Computed values

crystal, symmetry, system, method, atomic volume [Å^3/atom], experimental value
C₁₀F₂₂, P1̄, -, HSE06+D3(BJ), 12.0, -
Ni₅GeSi, P4/mmm, under biaxial strain of -1% in the (110) plane, DFT (PBEsol), 11.3, -
TiCaSeO₆, P312, -, SevenNet-0 (machine-learned potential), 12.4, -
Hf6AlGaN2, Amm2, +0.8% uniaxial strain along [001], PET-OMat-S (machine-learned potential), 16.7, -
AgK₂Fr₃SbP, R3m, -, PET-MAD-S 1.6 (machine-learned potential), 39.4, -
Al₅Zn₃Sr₂, P4̄m2, under biaxial strain of +1.5% in the (110) plane, DFT (PBEsol), 21.0, -
Al₆CoGe₂, P6̄, -, MACE-MPA-0 (machine-learned potential), 16.5, -
In2Si2O7, C2/m, -3% biaxial strain in the (010) plane, r2SCAN meta-GGA, 11.7, "unstrained In2Si2O7 (C2/m): volume = 11.89 Å³/atom (300 K, diffraction)"
Ag₃LaO₄, Pm3̄n, -, HSE12s, 14.2, -
Zr3Bi2Sb, Cmcm, -3% uniaxial strain along [010], HSE06 hybrid DFT, 23.9, -
SnTl₂BeTe₄, Fmm2, -, r2SCAN meta-GGA, 31.7, -
SnPd₅Te₂, I4/mmm, under biaxial strain of -1% in the (001) plane, r2SCAN+D3(BJ), 19.4, -